| compound | symmetry | system | theory | remark | result | experiment |
|---|---|---|---|---|---|---|
| tetragonal CuSnO<sub>2</sub>(100) surface | #129 | slab thickness = 5.7 Å | PBE | doubtful: it includes the strain energy of another functional's geometry | specific surface energy 0.43 J/m² | - |
| orthorhombic CdHg<sub>3</sub>I<sub>2</sub>Br<sub>6</sub> | #25 | - | LDA | - | m<sub>e</sub>* 0.20 m₀ | - |
| half-Heusler LuPtBi(110) surface | - | slab thickness = 4.7 Å | MACE-MPA-0 (machine-learned potential) | - | specific surface energy 0.84 J/m² | - |
| α-Al2O3 | R-3c | (0001) surface, 6.6 Å film | PBEsol | - | IP 6.90 eV | - |
| trigonal ordered In<sub>0.5</sub>Al<sub>0.5</sub>P | #156 | neutral vacancy on the indium sublattice (V<sub>In</sub>) (site 1 of 2), 32-site supercell | HSE06+D3(BJ)-ATM | doubtful: the moment doesn't fit the electron count, so bands are partly filled on this k-mesh | calculated largest spacing between adjacent energy levels near the Fermi level 1.312 eV; calculated electronic gap between occupied and empty levels 0.000 eV; total magnetization of the cell 1.511 μB; maximum local spin moment 0.388 μB | In0.5Al0.5P (zincblende random alloy, F-43m): smallest direct gap = 2.6 eV (film, low-temperature optical absorption) |
| WMoIn2As2 | C2/m | - | PBEsol | - | average DOS within approximately ±0.2 eV of the Fermi level 0.703 states/eV per atom | - |
| tetragonal Ga<sub>3</sub>NAs<sub>2</sub>(100) surface | #119 | slab thickness = 3.8 Å | RPBE | - | calculated min. direct gap 0.348 eV | - |
| Zn2SSe | R3m | neutral Zn vacancy (next to 3 S and 1 Se), 28-atom cell | PBEsol | doubtful | total magnetization of the cell 0.200 μB; maximum local spin moment 0.027 μB | - |
| tetragonal MnAuIn<sub>4</sub> | #97 | - | MS2 | - | total magnetic moment per atom 0.64 μB/atom | - |
| Cd3ZnO4 | C2/m | (010) surface, 4.9 Å film | r2SCAN | - | specific surface energy 1.51 J/m² | - |
| Cu3Au-type Pd<sub>3</sub>Sn(111) surface | - | slab thickness = 7.0 Å | PBE | - | E<sub>vac</sub> − E<sub>F</sub> 4.69 eV | - |
| rhombohedral Sc<sub>2</sub>AlInO<sub>6</sub> | #146 | - | PBE | - | density 4.764 g/cm³; average nearest-neighbour interatomic distance 1.998 Å; a-axis lattice constant 5.286 Å; unit-cell parameter c 14.16 Å; average distance between In and its 6 nearest neighbours 2.222 Å; average distance between Al and its 6 nearest neighbours 1.965 Å | - |
| monoclinic Zr<sub>2</sub>TiN<sub>3</sub> | #10 | niobium-for-zirconium substitution (Nb<sub>Zr</sub>) (site 2 of 3), 25% Nb-doped | r2SCAN | - | average DOS within approximately ±0.4 eV of the Fermi level 0.392 states/eV per atom | - |
| rutile vanadium dioxide(001) surface | - | slab thickness = 4.3 Å | PBEsol | - | E<sub>vac</sub> − E<sub>F</sub> 4.99 eV | VO2 (P21/c): work function = 4.81 eV |
| Ti2GaC MAX phase | P63/mmc | neutral Ti-on-Ga antisite, 32-atom cell | PBEsol | - | average displacement of first-nearest-neighbor atoms away from the defect site 0.009 Å; maximum host-atom displacement 0.056 Å | - |
| ferroelectric lithium tantalate(11-20) surface | #161 | slab thickness = 5.2 Å | vdW-DF | - | IP 6.38 eV | - |
| Ti3TaSi8 | Cm | Zr substituting for Ti (site 1 of 2), 1 in 6 | r2SCAN | doubtful: it includes the strain energy of another functional's geometry | ΔE<sub>sub</sub> -0.13 eV | - |
| orthorhombic Hf<sub>2</sub>SnSiO<sub>8</sub> | #35 | - | PBE | - | calculated largest spacing between adjacent energy levels near the Fermi level 2.729 eV; calculated electronic gap between occupied and empty levels 2.729 eV | - |
| rutile stannic oxide(110) surface | #136 | slab thickness = 10.1 Å | HSE06@PBE | - | CBM depth below vacuum 6.31 eV | SnO2 (P42/mnm): electron affinity = 4.8 eV |
| orthorhombic ordered Zr<sub>0.5</sub>Ti<sub>0.5</sub>O<sub>2</sub>(100) surface | #51 | slab thickness = 5.8 Å | PBEsol | - | CBM depth below vacuum 4.26 eV | - |
| rhombohedral MnSe (manganese(II) selenide) | #166 | antimony-for-selenium substitution (Sb<sub>Se</sub>), 1 out of 14 | MACE-MPA-0 (machine-learned potential) | - | ΔE<sub>sub</sub> 1.26 eV | - |
| TiFeSb4 | I422 | - | PBE | - | cell volume per atom 21.2 A^3/atom | - |
| trigonal MgCdZn<sub>2</sub>O<sub>4</sub> | #156 | - | PBE | - | m<sub>e</sub>* 0.17 m₀ | - |
| monoclinic Sn<sub>2</sub>Ge<sub>5</sub>Si<sub>5</sub> | #6 | neutral vacancy on the germanium sublattice (V<sub>Ge</sub>) (site 3 of 5), vs. pure elements, 24 atoms/cell | LDA | doubtful | E<sub>form</sub> 2.32 eV | - |